DFT results

compound	symmetry	case	method	remark	highest Γ-point phonon frequency [cm^-1]	experimental value
BaSrAuBi	F-43m	-	PBEsol	without LO-TO splitting	102	-
Cs2NaIrCl6	Fm-3m	uniaxial [110] strain of +0.8%	r2SCAN	without LO-TO splitting	326	-
W4Mo	Fmmm	+2.4% uniaxial strain along [010], other dimensions held	PET-OMAD-S (machine-learned potential)	without LO-TO splitting	221	-
KNa2LaI6	R3	-	PET-MAD-S 1.6 (machine-learned potential)	without LO-TO splitting	152	-
wurtzite InAs	P6_3mc	uniaxial [0001] strain of -0.8%	GFN1-xTB (tight binding)	without LO-TO splitting	235	InAs (P63mc): highest zone-centre phonon = 217.2 cm⁻¹ (nanostructure, 78 K, Raman scattering)
SbAlNP	P222_1	-	PET-OMAD-S (machine-learned potential)	without LO-TO splitting	757	-
Nb4CuAl	I422	-	r2SCAN	without LO-TO splitting	404	-
Mg3Zr	P4/mmm	-	PET-OMAD-S (machine-learned potential)	without LO-TO splitting	255	-
MgPbSn2Te4	P2/m	-	PBEsol	without LO-TO splitting	166	-
Mo3Pt2Cu3	P-4m2	-	PBEsol	without LO-TO splitting	224	-
BaZnOS	P63mc	-	PBEsol	without LO-TO splitting	591	-
Ge3Pb3C2	Cm	-	PET-OMat-S (machine-learned potential)	without LO-TO splitting	587	-
Cs2AuCuSe2	C2/m	-	r2SCAN+D3(BJ)-ATM	without LO-TO splitting	310	-
Al5N2P3	R3m	uniaxial [11-20] strain of -2.4%	r2SCAN	without LO-TO splitting	739	-
MgYAu2Cd2	P-3m1	(0001) plane strained biaxially by +1.5%	HSE06	without LO-TO splitting	233	-
RbCrF6	R-3	-3.6% biaxial strain in the (0001) plane, other dimensions held	r2SCAN	without LO-TO splitting	669	-
La2Se3	P-3m1	-	LDA	without LO-TO splitting	179	-
In2B3N5	I-4m2	at 2 GPa	PBEsol	without LO-TO splitting	1027	-
AlNbO4	F-43m	at a pressure of 8 GPa	PBEsol	without LO-TO splitting	1139	-
BaInGa3	I-4m2	(001) plane strained biaxially by +3%	r2SCAN	without LO-TO splitting	193	-
L12-ordered Fe3Pt	-	-	MACE-MPA-0 (machine-learned potential)	without LO-TO splitting	211	-
In2SbTe	P4/mmm	-	HSE06	without LO-TO splitting	132	-
BaLuCuSe3	Cmcm	-	r2SCAN	without LO-TO splitting	191	-
HfZrTi2As2	I4mm	at a pressure of 5 GPa	PBEsol	without LO-TO splitting	373	-